Calculated properties

[r²SCAN, of the electrons alone, at long wavelengths] BaRe2O8 (I-4, #82): birefringence Δn = 0.034, refractive index (RI) = 1.659
[HSE06, of the electrons alone, at long wavelengths] HfPo2O6 (Immm, #71): birefringence Δn = 0.037, refractive index (RI) = 2.521
[PBE0, of the electrons alone, at long wavelengths] BaSiO2(CN2) (Cm): birefringence Δn = 0.249, refractive index (RI) = 1.602
[r²SCANh, of the electrons alone, at long wavelengths] Ga2Al2Sb3As (P-4m2, #115): birefringence Δn = 0.017, refractive index (RI) = 3.333
[r²SCAN, of the electrons alone, at long wavelengths] rutile TiO2 (P42/mnm, #136): birefringence Δn = 0.230, refractive index (RI) = 2.645 [experimental value: size of the birefringence 0.287 (rutile, visible), refractive index 2.58 (rutile, single crystal, at 633 nm)]
[r²SCAN, of the electrons alone, at long wavelengths] LiInTe2 (P-4m2, #115): birefringence Δn = 0.116, refractive index (RI) = 2.575
[r²SCANh, of the electrons alone, at long wavelengths] MgAu2O4 (I41/a): birefringence Δn = 0.311, refractive index (RI) = 2.500
[r²SCAN, of the electrons alone, at long wavelengths] Sr4GeSiB4O14 (P-4, #81): birefringence Δn = 0.006, refractive index (RI) = 1.747
[r²SCAN, of the electrons alone, at long wavelengths] MgMoO4 (F-43m, #216): birefringence Δn = 0.000, refractive index (RI) = 1.427 [experimental value: MgMoO4 (C2/m): refractive index 1.83 (powder, at 589 nm, middle principal value, grain immersion in white light)]
[r²SCAN, of the electrons alone, at long wavelengths] La2Ti2O5S2 (I4/mmm, #139): birefringence Δn = 0.020, refractive index (RI) = 2.496
[r²SCAN0, of the electrons alone, at long wavelengths] Rb3ReO5 (P-421m, #113): birefringence Δn = 0.072, refractive index (RI) = 1.653
[HSEsol, of the electrons alone, at long wavelengths] Be3AlAsTe3 (Pmn21, #31): birefringence Δn = 0.082, refractive index (RI) = 2.716